DFT results

monoclinic FeO (space group No. 12) by r2SCAN -> average volume per atom 9.7 Å³ per atom; vs expt.: FeO (R-3m): volume 10.07 Å³/atom (8 K, diffraction)
W12Po2Se11S11 (space group Cm) by r2SCAN+D4 -> average volume per atom 20.3 Å³ per atom
Ba40MoCBi15O15 (space group Cm) by r2SCAN+rVV10 -> average volume per atom 34.2 Å³ per atom
2H-CuScO2 (space group P63/mmc) by HSE06 -> average volume per atom 12.8 Å³ per atom; vs expt.: volume 12.74 Å³/atom (290 K, diffraction)
trigonal GeSi2O6 (space group No. 145) by r2SCAN -> average volume per atom 12.9 Å³ per atom
CuAu (space group Cmmm) by r2SCAN -> average volume per atom 14.5 Å³ per atom; vs expt.: CuAu (P4/mmm): volume 14.39 Å³/atom (diffraction)
tetragonal CaYNi4Si4 (space group No. 99) by r2SCAN -> average volume per atom 14.8 Å³ per atom
monoclinic TaTe2 (space group No. 11) by r2SCAN+D4 -> average volume per atom 27.3 Å³ per atom; vs expt.: TaTe2 (C2/m): volume 26.32 Å³/atom (diffraction)